DFT results

Task: estimate the rev-vdW-DF2 result for Bi₃TeS₃ (space group #8).
Answer: density of states N(E) averaged over approximately EF ± 0.4 eV 0.336 states/eV per atom

Task: estimate the PBEsol result for a neutral selenium-on-germanium antisite (Se_Ge) in Y₆Ge₂As₃Se (space group #2) (36-atom host supercell, chemical potentials taken from the elemental phases).
Answer: defect formation energy -2.98 eV

Q: What does HSE06 give for a neutral cobalt vacancy (V_Co) in Hf₃Co (space group #63) (supercell size: 24 atoms, chemical potential limit: Co-rich) (remark: doubtful: it includes the strain energy of another functional's geometry)?
A: The defect formation energy is 0.83 eV.

Q: What does MS-PBEl give for La substituting for Ca (4-fold site) in CaHfO3 (space group Cmcm) (1 in 8) (remark: doubtful: it includes the strain energy of another functional's geometry)?
A: The substitution energy is 0.95 eV.

Task: estimate the HSEsol+SOC result for a (100)-oriented surface of BaPtZn₃ (space group #107) (8.8 Å thick film) (remark: doubtful: it includes the strain energy of another functional's geometry).
Answer: specific surface energy 0.57 J m-2

Q: What does HSE06 give for Ti substituting for Si in thortveitite (Sc2Si2O7) (space group C2/m) (1 in 8)?
A: The substitution energy is -0.46 eV.

Q: What does TM give for a (100) surface slab of Ti₂ZnAl₃ (roughly 8 angstroms thick, using the ordered phase's crystallographic axes, outermost aluminum atoms replaced by indium)?
A: The density of states N(E) averaged over approximately EF ± 0.2 eV is 0.646 states/eV per atom.

Q: What does PBEsol give for Mg₅VO₆ (space group #12)?
A: The largest atomic spin magnetic moment is 2.287 Bohr magnetons.

Experiment gives Sc2RuIn (P4/mmm) a volume of 19.23 Å³/atom (293 K, diffraction).
Task: estimate the r²SCAN result for Sc2RuIn (space group P4/mmm).
Answer: volume 19.4 Å^3/atom

Q: What does PET-OMat-S (machine-learned potential) give for a neutral manganese-on-nickel antisite (Mn_Ni) (site 3 of 3) in Mn₃FePt₂Ni₆ (space group #25) (24-atom host supercell, chemical potentials taken from the elemental phases)?
A: The defect formation energy is 0.52 eV.

Task: estimate the r²SCAN result for cobalt at the nickel position (Co_Ni) in SrNiCuZn (space group #160) (1 of 8 replaced).
Answer: unit cell dimension a 4.185 Å, unit cell dimension c 15.70 Å, average distance from the dopant site to its 6 nearest neighbors 2.450 Å and relative variation of the volume per atom -0.085 %

Q: What does r²SCAN give for ordered Mg₀.₅Cd₀.₅Zn₂P₂ (space group #12) (remark: doubtful: the gap is so narrow that the bands may be inverted)?
A: The direction-averaged hole mass mh (harmonic mean) is 0.390 m_0.

Task: estimate the HSE06 result for the (010) surface of ScTiN (space group Pnma) (9.4 Å film) (remark: doubtful: it includes the strain energy of another functional's geometry).
Answer: specific surface energy 2.08 J m-2

Q: What does r²SCAN+SOC give for lanthanum at the strontium position (La_Sr) in SrMg₂Pd (space group #63) (1 of 8 replaced)?
A: The density of states N(E) averaged over approximately EF ± 0.4 eV is 0.543 states/eV per atom.

Q: What does PET-MAD-S 1.6 (machine-learned potential) give for AgCuHgSiS₄ (space group #82)?
A: The bulk modulus B0 is 67 GPa.

Task: estimate the HSE06 result for arsenic at the tellurium position (As_Te) (site 2 of 3) in ordered Ba₀.₈Sr₀.₂Te (space group #166) (1 of 20 replaced).
Answer: net spin magnetisation per cell 1 Bohr magnetons

Q: What does LDA give for the (11-20) surface of NaLiZnTe2 (space group P3m1) (8.8 Å film)?
A: The calculated VBM–CBM gap is 1.71 eV.

Q: What does r²SCAN+D3(BJ)-ATM give for a neutral titanium vacancy (V_Ti) (site 4 of 4) in Ti₂CuAl (space group #156) (32-atom host supercell, chemical potentials taken from the elemental phases) (remark: doubtful: it includes the strain energy of another functional's geometry)?
A: The defect formation energy is 1.39 eV.

Q: What does PBEsol give for Co substituting for Ta in M-type LuTaO4 (space group C2/c) (1 in 4) (remark: doubtful)?
A: The calculated width of the largest electronic gap close to EF is 1.424 eV.

Task: estimate the HSE06 result for UFe₂CSi (space group #63).
Answer: magnetization M 0.39 μ_B/atom

Task: estimate the mBEEF result for W₄ReS₉Te (space group #8) (remark: doubtful: it includes the strain energy of another functional's geometry).
Answer: formation energy per atom -0.55 eV atom⁻¹

Q: What does HSE06 give for platinum at the nickel position (Pt_Ni) (12-fold site) in CeNi₉Si₂ (space group #141) (1 of 18 replaced)?
A: The density of states N(E) averaged over approximately EF ± 0.4 eV is 0.471 states/eV per atom.

Q: What does r²SCAN+D3(BJ)-ATM give for phosphorus at the sulfur position (P_S) (site 2 of 7) in Ag₄CdGe₂S₇ (space group #9) (1 of 14 replaced) (remark: doubtful)?
A: The calculated width of the largest electronic gap close to EF is 0.452 eV.

Task: estimate the PBEsol result for MoWFe4Pt6 (space group I4/mmm).
Answer: calculated VBM–CBM gap 0.00 eV

Q: What does BEEF-vdW give for tungsten at the titanium position (W_Ti) (site 1 of 5) in Ti₅Ta₃N₄ (space group #99) (1 of 20 replaced)?
A: The density of states N(E) averaged over approximately EF ± 0.4 eV is 0.707 states/eV per atom.

Q: What does PBEsol give for a (100)-oriented surface of ordered Cd₀.₈Zn₀.₂S₀.₂Te₀.₈ (space group #44) (4.4 Å thick film)?
A: The calculated smallest valence-to-conduction band gap at the same k-point is 1.574 eV.

Q: What does WC give for Sn2Ge2RuP4 (space group P1) (remark: doubtful: it includes the strain energy of another functional's geometry)?
A: The mixing enthalpy with respect to P1 Ge₄RuP₄ and P1 Sn₄RuP₄ is 31.25 meV/atom.

Q: What does PBEsol give for nickel at the iron position (Ni_Fe) in CoCrFeO₄ (space group #74) (1 of 4 replaced) (remark: not the ground state)?
A: The density of states N(E) averaged over approximately EF ± 0.4 eV is 0.690 states/eV per atom, the degree of spin polarisation around EF is -24.95 %, the net spin magnetisation per cell is 25.82 Bohr magnetons and the largest atomic spin magnetic moment is 3.353 Bohr magnetons.

Task: estimate the PBEsol result for strontium at the barium position (Sr_Ba) in Ba₂Au₃SnSb₄ (space group #21) (1 of 6 replaced).
Answer: substitution energy 0.53 eV

Task: estimate the r²SCAN result for Hf₄CoAg (space group #123).
Answer: density of states N(E) averaged over approximately EF ± 0.2 eV 0.585 states/eV per atom, degree of spin polarisation around EF -2.74 % and largest atomic spin magnetic moment 1.403 Bohr magnetons

Task: estimate the PBEsol result for BaRhO₆I (space group #149) (remark: doubtful).
Answer: CBM effective mass 1.24 m_0

Task: estimate the r²SCAN result for magnesium at the gallium position (Mg_Ga) (site 1 of 2) in ordered Ga₀.₄Al₀.₆P₀.₆Sb₀.₄ (space group #8) (1 of 6 replaced).
Answer: substitution energy -0.03 eV